Simulation summary

At the DFT-HSE06 level, tetragonal Al2Te3 (I41md) shows an a-axis lattice constant of 7.739 Å, a cell parameter along the c axis of 11.98 Å, a crystal density of 4.043 g/cm^3, a mean nearest-neighbour distance of 2.601 Å and an average distance between Al and its 4 nearest neighbours of 2.640 Å. In the lab, Al2Te3 (hexagonal, P63mc) shows a density of 4.5 g/cm³.
At the DFT-PBEsol level, B19 TiAu (Pmma) shows an a-axis lattice constant of 4.602 Å, a b lattice parameter of 2.865 Å, a cell parameter along the c axis of 4.925 Å, a crystal density of 12.52 g/cm^3, a mean nearest-neighbour distance of 2.793 Å and an average distance between Ti and its 12 nearest neighbours of 2.847 Å. As measured, TiAu (Pmma) has a = 4.632, b = 2.949, c = 4.886 Å (polycrystal, 300 K, X-ray diffraction, on the paper's own axes).
At the DFT-r2SCAN level, cubic Y2PdAg (Fm-3m) shows an a-axis lattice constant of 7.123 Å, a crystal density of 7.208 g/cm^3, a mean nearest-neighbour distance of 3.084 Å and an average distance between Pd and its 8 nearest neighbours of 3.084 Å.
According to DFT-r2SCAN, orthorhombic ScCoZn (Imma) has an a-axis lattice constant of 5.012 Å, a b lattice parameter of 5.168 Å, a cell parameter along the c axis of 6.770 Å, a crystal density of 6.413 g/cm^3, a mean nearest-neighbour distance of 2.571 Å and an average distance between Co and its 12 nearest neighbours of 2.706 Å.
According to r2SCAN+D3(BJ), a 2D sheet of ordered In0.5Ga0.5Se has an a-axis lattice constant of 3.876 Å, a mean nearest-neighbour distance of 2.556 Å and a thickness between the outermost atoms of 5.074 Å.
At the DFT-r2SCAN level, orthorhombic InAu2Sb (Amm2) shows an a-axis lattice constant of 4.038 Å, a b lattice parameter of 4.009 Å, a cell parameter along the c axis of 10.83 Å, a crystal density of 11.94 g/cm^3, a mean nearest-neighbour distance of 2.807 Å and an average distance between Sb and its 5 nearest neighbours of 2.867 Å.
At the r2SCAN+D3(BJ) level, monoclinic ordered Zr0.5Ti0.5Se2 (C2/m) shows an a-axis lattice constant of 13.74 Å, a b lattice parameter of 3.670 Å, a cell parameter along the c axis of 6.359 Å, a crystal density of 5.305 g/cm^3, a mean nearest-neighbour distance of 2.588 Å and a β (conventional cell) of 117.4 degrees.
According to HSE06+D3, a 2D sheet of Sb2S2Te (2L, parallel orientation, S eclipsing S) has an a-axis lattice constant of 3.992 Å, a mean nearest-neighbour distance of 2.754 Å, a thickness between the outermost atoms of 17.43 Å and a spacing d between monolayer centers in the bilayer of 10.56 Å.
At the DFT-HSE06 level, trigonal CaSn2Se3 (P-3m1) shows an a-axis lattice constant of 4.251 Å, a cell parameter along the c axis of 10.47 Å, a crystal density of 5.211 g/cm^3, a mean nearest-neighbour distance of 2.999 Å and an average distance between Se and its 6 nearest neighbours of 3.012 Å.
According to DFT-r2SCAN, orthorhombic Cu2GeSe3 has an a-axis lattice constant of 3.988 Å, a b lattice parameter of 11.72 Å, a cell parameter along the c axis of 5.538 Å, a crystal density of 5.600 g/cm^3, a mean nearest-neighbour distance of 2.386 Å and an average distance between Se and its 4 nearest neighbours of 2.413 Å. Experiment gives it a = 5.589, c = 5.485 Å (298 K, on the paper's own axes) and a density of 5.57 g/cm³.
According to DFT-r2SCAN, trigonal In4Bi (P-3m1) (remark: doubtful: differences from other cells or methods may come from unequal k-meshes, smearings or other settings) has an a-axis lattice constant of 3.468 Å, a cell parameter along the c axis of 13.39 Å, a crystal density of 7.958 g/cm^3, a mean nearest-neighbour distance of 3.314 Å and an average distance between Bi and its 12 nearest neighbours of 3.449 Å.
At the DFT-HSE06 level, Bi2VSbO8 (P2/c) (2 + 2 superlattice) (remark: doubtful: two programs disagree under PBEsol) shows an a-axis lattice constant of 5.681 Å.